Simulation summary

crystal  method  result  experimental value
Ca<sub>3</sub>Al<sub>2</sub>Si<sub>3</sub>O<sub>12</sub> garnet  LAK  bulk modulus 174 GPa  bulk modulus = 167.8 GPa (grossular garnet, 300 K, adiabatic, isotropic average)
thortveitite-type manganese(II) pyrophosphate  RPBE  volume 12 Å3/atom  volume = 11.45 Å³/atom (diffraction)
HT-LCO  LAK  bulk modulus 159 GPa  bulk modulus = 141 GPa (layered rhombohedral (O3), powder, 300 K, high-pressure synchrotron XRD)
n = 2 Ruddlesden–Popper Sr<sub>3</sub>Ti<sub>2</sub>O<sub>7</sub>  vdW-DF2  calculated E<sub>g</sub>^dir 2.16 eV  -